[r2SCAN+D4] ordered Ba₀.₈Sr₀.₂O (I4/m, tetragonal), +3.38% shear, axes [110] and [001] (remark: without LO-TO splitting): top optical phonon = 311 cm-1
[Stillinger-Weber (force field)] ordered ZnS₀.₅Te₀.₅ (R3m, rhombohedral), +1.8% shear, axes [0001] and [1-100] (remark: without LO-TO splitting): top optical phonon = 441 cm-1
[PET-OMat-S (machine-learned potential)] wurtzite BeTe, under 2 GPa pressure: lowest optical phonon at the zone centre (negative if imaginary) = 62.26 cm⁻¹, mean lattice thermal conductivity at 300 K = 68.64 W/(m K), lattice thermal conductivity across the c axis at 300 K = 70.22 W/(m K), lattice thermal conductivity along the c axis at 300 K = 65.48 W/(m K), mean lattice thermal conductivity at 300 K with a single isotope of each element = 124.8 W/(m K)
[HSE03] Mn2CoSn (F-43m), +1.2% uniaxial strain along [111]: net moment = 2.28 μB/atom; vs measured: unstrained Mn2CoSn (F-43m): saturation moment per atom 0.745 μB (polycrystal, 5 K, SQUID)
[DFT (PBEsol)] CuPt-ordered In₀.₅Ga₀.₅P, (10-10) biaxial strain, ε = +3%: volume = 23.6 Å³/atom
[AM05] SrNb2Ir2 (I4/mmm): volume = 20.8 Å³/atom
[PET-OMat-S+D3(BJ) (machine-learned potential)] HfVI6 (P-31m) (remark: not the ground state; without LO-TO splitting): top optical phonon = 210 cm-1
[DFT (r2SCAN)] Ni2GaSi (P4/mmm): phonon-limited resistivity at 300 K = 11.4 μΩ cm
[DFT-LDA] Ti2MoC2Si (P-6m2): density of states within about 0.4 eV of the Fermi level = 0.422 states/eV per atom
[DFT (PBEsol)] SrYAgSe3 (Cmcm), on the lattice of SrLaAgSe3: mean distance to the nearest neighbour = 2.747 Å, mean distance from the Y site to its 6 nearest neighbours = 2.942 Å
[DFT (r2SCAN)] AsGe₅Ta₃ (C2, monoclinic): lowest optical phonon at the zone centre (negative if imaginary) = 92.51 cm⁻¹
[DFT (PBEsol)] AgCu₂Mg (I-4m2, tetragonal): lowest optical phonon at the zone centre (negative if imaginary) = 109.8 cm⁻¹, resistivity from phonons at 300 K (in the basal plane) = 3.718 μΩ cm, resistivity from phonons at 300 K (along c) = 3.411 μΩ cm, electron-phonon coupling constant λ = 0.210, electrons' mean free path at 300 K = 22.82 nm
[DFT (r2SCAN)] CdPb₂SSeTe (Cm, monoclinic): mean distance from Se to its 6 nearest neighbours = 3.023 Å, mean distance from S to its 6 nearest neighbours = 2.971 Å
[r2SCAN+rVV10] C₄V₃Zr (Pmm2, orthorhombic), lattice parameters set to TiV₃C₄ values: density of states within about 0.2 eV of the Fermi level = 0.448 states/eV per atom
[DFT (r2SCAN)] As₂LaRu (R-3m, rhombohedral): volume = 20.3 Å³/atom
[SevenNet-0 (machine-learned potential)] Fe₂GeMn₄Si₅ (Imm2, orthorhombic): energy of formation = -0.29 eV/atom